First-principles data

[r2SCAN] Sc4S3 in Cmmm, -3% biaxial strain in the (001) plane: calculated bandgap energy = 0.00 eV
[HISS] C14H24Sn2 in #12 (remark: doubtful): effective mass of electrons = 2.22 m0
[r2SCAN] Hf4MnCu in #123 (remark: doubtful: the run may have ended in a false, metastable or unconverged electronic or spin state): DOS near EF (about ±0.2 eV) = 1.179 states/eV per atom, maximum site-projected spin moment = 0.002 μ_B
[LAK] BaRuO4 in #88 (remark: not the ground state; doubtful: it includes the strain energy of another functional's geometry): formation energy = -1.97 eV/atom
[PBEsol] InGa2Al3P6 in #156 (remark: doubtful): effective mass of electrons = 0.19 m0
[LDA] ScPdNS in P4/mmm: calculated bandgap energy = 0.00 eV
[PBEsol+DMFT] CrMnPt6 in #123, (110) biaxial strain, ε = +2%: max. long-lived d moment (PM state) = 4.029 μ_B, largest instantaneous d-shell moment m_inst = 4.126 μ_B
[PBEsol] WRuCoAl in Pmmm (remark: doubtful): E_MAE (easy axis > 0) = 0.343 meV per atom, magnetocrystalline anisotropy constant K (K > 0 for an easy axis) = 4.111 MJ/m³
[rev-vdW-DF2] GaBNSb in P3m1, at 3 GPa: V/N = 15.0 Å3/atom
[r²SCAN+SOC] YRu12B6 in #166: DOS near EF (about ±0.4 eV) = 0.686 states/eV per atom
[HISS+SOC] Hf4MnGa in #124: calculated bandgap energy = 0.00 eV
[PBEsol] Zr8In4Cd3Ga in #139: V/N = 20.6 Å3/atom
[PBEsol] HfZrCoSi2 in #12: DOS near EF (about ±0.2 eV) = 0.677 states/eV per atom
[HSE06+D3] CO2 in #167, 2 GPa (remark: doubtful): directional harmonic mean hole mass ⟨1/mh*⟩⁻¹ = 3.956 m0
[LDA] W4S7Te in #156 (remark: doubtful: it includes the strain energy of another functional's geometry): formation energy = -0.84 eV/atom
[PBEsol] MnFeRhGe in #216: V/N = 12.3 Å3/atom
[r2SCAN] V3Zn2 in #139: cell parameter a = 2.531 Å, c-axis length = 20.87 Å, density = 7.044 g cm⁻³, ⟨dNN⟩ = 2.531 Å, minimum distance from V to its nearest neighbors = 2.531 Å, longest V bond length in the first coordination shell = 2.762 Å
[HSE06] La3NbO7 in #63: calculated direct band gap = 4.464 eV, directional harmonic mean hole mass ⟨1/mh*⟩⁻¹ = 1.970 m0
[PBEsol+DMFT] BaFeS2O8 in #164, uniaxial strain ε = -0.75% along [0001]: max. long-lived d moment (PM state) = 3.870 μ_B, largest instantaneous d-shell moment m_inst = 3.887 μ_B
[MEAM (force field)] MnNi3Co2 in Amm2: isotropic shear modulus μ (Hill approximation) = 80.72 GPa, Hill-averaged Young's modulus = 211.9 GPa, ν_VRH = 0.312, longitudinal wave velocity of the polycrystalline aggregate = 5.861 km/s, transverse sound velocity vt of the polycrystalline aggregate = 3.061 km/s, Debye temperature from elastic constants = 455.6 K
[HSE06] D03 Fe3Si (remark: doubtful): V/N = 11.9 Å3/atom [experimental value: volume 11.34 Å³/atom (diffraction)]
[PBEsol] TaNi3 in #221, at the lattice parameters of TaRh3: net magnetic moment μ = 0.18 μB per atom
[SCC-DFTB+LJ (tight binding)] C28H14O6 in P21/c, at 4 GPa (remark: doubtful): effective mass of electrons = 8.15 m0
[PBEsol] SrAu2BiF8 in #2: DOS near EF (about ±0.4 eV) = 0.427 states/eV per atom